Computed values

| compound | space group | case | theory | remark | result | experimental value |
|---|---|---|---|---|---|---|
| trigonal ScMn2Sb2 | No. 164 | +1.2% biaxial strain in the (0001) plane | MACE-MPA-0 (machine-learned potential) | - | V/N 22.3 Å³/atom | - |
| hexagonal sodium bismuth sulfide | No. 187 | - | r2SCAN | - | hole effective mass (harmonic mean over directions) 0.798 m₀ | - |
| tetragonal La2CoCuSb4 | No. 115 | - | LDA | - | mean density of states in a window of roughly ±0.2 eV centred on E_F 0.719 states/eV per atom; spin polarization around the Fermi energy -26.24 %; largest on-site spin moment 0.543 Bohr magnetons | - |
| orthorhombic GeSiO4 | No. 65 | +3% uniaxial strain along [100], other dimensions held | PBEsol | - | calculated smallest direct gap 2.617 eV | - |
| tetragonal Ga4NP3 | No. 115 | +4.5% shear strain between [100] and [001] | PBE0@PBE | - | calculated bandgap 1.86 eV | - |
| wurtzite AlN | P63mc | on the lattice of GaN | r2SCAN+D3(BJ) | - | static dielectric constant 9.0 | unstrained AlN (2H, P63mc): static permittivity = 8.5 |
| monoclinic HfTa3Si4 | No. 6 | - | MACE-MPA-0 (machine-learned potential) | - | softest optical mode frequency at q = 0 (negative if unstable) 79.50 cm^-1 | - |
| monoclinic HfWGa6 | No. 12 | - | SevenNet-l3i5 (machine-learned potential) | - | V/N 16.2 Å³/atom | - |
| monoclinic Nb6C5 | C2/m | +1.2% uniaxial strain along [100] | revPBE | - | mean density of states in a window of roughly ±0.4 eV centred on E_F 0.356 states/eV per atom | - |
| orthorhombic LuRe2SiC | No. 63 | - | PBEsol | doubtful: it includes the strain energy of another functional's geometry | formation energy per atom -0.43 eV per atom | - |
| rhombohedral RuCoNi2Si8 | No. 166 | +1.2% biaxial strain in the (11-20) plane | PBE | - | V/N 13.8 Å³/atom | - |
| orthorhombic ScHO2 | No. 36 | - | MACE-MPA-0+D3(BJ) (machine-learned potential) | - | V/N 10.4 Å³/atom | - |
| orthorhombic Ag5AuSn2 | No. 25 | on the lattice of Ag5CuSn2 | revPBE | - | mean density of states in a window of roughly ±0.2 eV centred on E_F 0.287 states/eV per atom | - |
| Zn3InAlO6 | R3m | -1.2% uniaxial strain along [1-100] | PET-OMat-S (machine-learned potential) | - | elastic strain energy 0.779 meV atom⁻¹; axial stress under uniaxial loading (tensile positive) -1.736 GPa | - |
| orthorhombic HfGe3O8 | No. 65 | -3.6% biaxial strain in the (001) plane | PBEsol | - | V/N 9.8 Å³/atom | - |
| monoclinic Pd3NiGeSi3 | No. 6 | - | SevenNet-l3i5 (machine-learned potential) | - | V/N 14.7 Å³/atom | - |
| monoclinic Mo3Fe3AlGe | No. 6 | +1.6% biaxial strain in the (010) plane | PBE | - | d_max from Fe to its first coordination shell 2.910 Å; relative change in the (010) interplanar spacing -1.090 % | - |
| trigonal Zn4S2SeTe | No. 156 | - | MACE-MPA-0 (machine-learned potential) | - | softest optical mode frequency at q = 0 (negative if unstable) 36.63 cm^-1 | - |
| rock-salt tin telluride | - | - | LDA | - | v_L (polycrystal) 3.763 km s⁻¹; polycrystalline transverse sound velocity 2.260 km s⁻¹; Θ_D (elastic) 238.1 K | longitudinal speed of sound = 3.23 km/s (298 K), transverse speed of sound = 1838 m/s, Debye temperature = 140 K (cubic) |
| Sc2CrSiN4 | P-6m2 | - | PW91 | - | mean density of states in a window of roughly ±0.2 eV centred on E_F 0.405 states/eV per atom; spin polarization around the Fermi energy -14.21 %; largest on-site spin moment 2.818 Bohr magnetons | - |
| tetragonal palladium(II) selenide | No. 84 | +1% uniaxial strain along [100] | PBEsol | - | mean density of states in a window of roughly ±0.4 eV centred on E_F 0.220 states/eV per atom; elastic strain energy 0.392 meV atom⁻¹; axial stress under uniaxial loading (tensile positive) 0.675 GPa | - |
| Ba2RuPbO6 | P4/mmm | - | PBEsol | - | formation energy per atom -1.76 eV per atom | - |
| monoclinic In5Al3P7As | No. 8 | +3% biaxial strain in the (001) plane | PET-OMAD-S (machine-learned potential) | - | elastic strain energy 11.84 meV atom⁻¹; ⟨σ_∥⟩ (tension positive) 2.571 GPa | - |
| BaPbHf2O6 | P4/mmm | -2% biaxial strain in the (001) plane | MS2 | - | calculated bandgap 3.67 eV | - |
| monoclinic Si2CGe | No. 8 | +1.2% uniaxial strain along [100] | PET-OMAD-S (machine-learned potential) | - | elastic strain energy 1.144 meV atom⁻¹; axial stress under uniaxial loading (tensile positive) 2.082 GPa | - |
| Ga3AlP4 | Cm | +2% biaxial strain in the (010) plane, other dimensions held | MS2 | doubtful | electron band mass 0.35 m₀ | - |
| orthorhombic Ca2Ga2O5 | No. 46 | on the lattice of Ca2In2O5 | PBE | - | calculated bandgap 1.25 eV | - |
| MoReS2Se2 | - | two-dimensional (2D) nanosheet, +1.5% uniaxial strain in its plane, at right angles to a shortest lattice vector | PBEsol | - | mean density of states in a window of roughly ±0.2 eV centred on E_F 0.462 states/eV per atom; elastic strain energy 1.622 meV atom⁻¹; uniaxial stress as force per unit width (positive for tension) 1.232 N/m | - |
| Ge5SiP6 | - | two-dimensional (2D) nanosheet, +4.8% biaxial strain in its plane | PBE | - | electron affinity (EA) 4.38 eV | - |
| hexagonal ReMo3S8 | No. 187 | - | PBEsol | - | mean density of states in a window of roughly ±0.4 eV centred on E_F 0.253 states/eV per atom | - |
| orthorhombic HfWO5 | No. 31 | - | PBE | doubtful | hole effective mass (harmonic mean over directions) 3.086 m₀ | - |
| hexagonal LaIr5 | No. 191 | - | PET-OMat-S (machine-learned potential) | - | V/N 18.1 Å³/atom | volume = 17.68 Å³/atom (diffraction) |